First-principles data

orthorhombic PdPtSn8 (space group C222, orthorhombic), +1.5% uniaxial strain along [100] | PBEsol | volume per atom: 23.7 Å^3/atom
tetragonal zirconium silicon sulfide (ZrSiS) (space group P4/nmm, tetragonal), -1% biaxial strain in the (001) plane | MACE-MPA-0 (machine-learned potential) (remark: without LO-TO splitting) | highest optical phonon frequency at Γ: 339 cm^-1 [observed: unstrained ZrSiS (tetragonal PbFCl-type, P4/nmm): highest zone-centre phonon 347 cm⁻¹ (single crystal, 300 K, Raman spectroscopy)]
CdPbO2, isolated sheet | HSE06 | calculated VBM–CBM gap: 2.52 eV
Cs2PdI6 (space group I4/mmm) | r2SCAN (remark: doubtful) | mh* (harmonic average over directions): 0.996 m₀
monoclinic Ni3Al4 (space group C2/m, monoclinic), +1% uniaxial strain along [001] | LDA | mean density of states in a window of roughly ±0.2 eV centred on EF: 0.471 states/eV per atom
orthorhombic ordered HfSi0.5Ge0.5 (space group Pmmm, orthorhombic) | PBE | mean density of states in a window of roughly ±0.2 eV centred on EF: 0.448 states/eV per atom
tetragonal SnZn4S5 (space group I-4m2, tetragonal) | PET-MAD-S 1.6 (machine-learned potential) | lowest zone-centre optic mode frequency (negative when imaginary): -52.59 cm^-1
tetragonal ordered Hf0.2Ti0.8N (space group I4/m, tetragonal), +1% uniaxial strain along [001] | r2SCAN | average lateral strain: -0.174 %
monoclinic In2GeSiO7 (space group Cm, monoclinic), +2% uniaxial strain along [010] | PBEsol | volume per atom: 12.5 Å^3/atom
tetragonal Cs2SnPbCl6 (space group P4/mmm, tetragonal), +1% biaxial strain in the (001) plane | PBE | conduction-band effective mass: 0.24 m₀
trigonal ordered Ga0.5Al0.5As (space group P3m1, trigonal), -2% biaxial strain in the (0001) plane | PBEsol | lowest zone-centre optic mode frequency (negative when imaginary): 58.23 cm^-1
WRu (space group Fd-3m) | PBEsol | mean density of states in a window of roughly ±0.4 eV centred on EF: 0.796 states/eV per atom | relative energy E_rel (reference: R-3m ordering): -10.99 meV atom⁻¹
AuCu3-type ScIn3, -1.5% biaxial strain in the (111) plane | PBE | mean density of states in a window of roughly ±0.2 eV centred on EF: 0.510 states/eV per atom
orthorhombic ordered Zr0.5Ti0.5Si (space group Pmmn, orthorhombic), at 12 GPa | PBEsol | longest Zr bond length in the first coordination shell: 2.952 angstrom | relative volume variation: -7.663 %
hexagonal AlB5N6 (space group P-62m, hexagonal) | PBE+D3(BJ) | calculated lowest direct band-gap energy E_dir: 3.780 eV
Sc3GaC (space group Pm-3m) | RPBE (remark: doubtful) | mean density of states in a window of roughly ±0.2 eV centred on EF: 0.159 states/eV per atom
HgSnSe3 (space group P3m1), +2.4% uniaxial strain along [11-20] | PBEsol+D3(BJ) | calculated VBM–CBM gap: 0.00 eV
tetragonal CoNiSi4 (space group P4/mmm, tetragonal), -2.4% biaxial strain in the (001) plane | MACE-MPA-0 (machine-learned potential) | E_strained − E_unstrained: 9.290 meV atom⁻¹ | average in-plane stress (σxx + σyy)/2 (tensile > 0): -4.762 GPa
In3GaAs4 (space group Pmm2) | PBE (remark: doubtful: the cell isn't fully relaxed) | volume per atom: 28.3 Å^3/atom
cubic perovskite lead metastannate, at 6 GPa | LDA | calculated lowest direct band-gap energy E_dir: 2.011 eV [observed: PbSnO3 (Fd-3m) at ambient pressure: band gap 2.8 eV (powder, UV-vis diffuse reflectance)]
orthorhombic Ca2ZrTiO6 (space group Amm2, orthorhombic) | r2SCAN+rVV10 (remark: doubtful: it includes the strain energy of another functional's geometry) | E_form: -3.48 eV per atom
SnMoS4, sheet | PBE | cell length a: 3.346 angstrom | lattice parameter b: 6.312 angstrom | mean nearest-neighbour (NN) spacing: 2.458 angstrom | thickness between the outermost atoms: 3.138 angstrom
Ag3AuCl4 (space group I4/mmm) | PBE | mean density of states in a window of roughly ±0.2 eV centred on EF: 0.081 states/eV per atom
SnSi3O8 (space group P3) | r2SCAN | conduction-band effective mass: 0.72 m₀
trigonal InSc2N3 (space group P-3m1, trigonal) | WC | calculated VBM–CBM gap: 0.99 eV
rocksalt zinc oxide | PBE | ⟨ε∞⟩: 5.534 | birefringence n∥ − n⊥ relative to the optic axis: 0.000 [observed: ZnO (wurtzite, P63mc): electronic permittivity 3.75; ZnO (zincite, P63mc): size of the birefringence 0.016 (at 589 nm, natural crystal, 99.63% ZnO)]
tetragonal Ca2LaTaO6 (space group I4/m, tetragonal) | PBE | E_form: -3.01 eV per atom
cubic HfMoCo4 (space group F-43m, cubic) | PBE+rVV10L | mean density of states in a window of roughly ±0.2 eV centred on EF: 1.628 states/eV per atom
Cd4SeTe3 (space group Pmm2), -4.5% biaxial strain in the (100) plane | PBEsol | calculated lowest direct band-gap energy E_dir: 0.384 eV
aluminum antimonide (AlSb) | PBE+D4 | E_form: -0.08 eV per atom [observed: formation enthalpy -50.4 kJ/mol (298 K)]
tetragonal Mn6TaPtN2 (space group P4/mmm, tetragonal) | PET-OMat-S (machine-learned potential) | lowest zone-centre optic mode frequency (negative when imaginary): 85.70 cm^-1
rhombohedral ordered Sn0.25Ge0.75 (space group R3m, rhombohedral), +1.5% shear strain between [0001] and [1-100] | r2SCAN | mean density of states in a window of roughly ±0.2 eV centred on EF: 0.036 states/eV per atom | E_strained − E_unstrained: 0.688 meV atom⁻¹ | shear stress: 0.563 GPa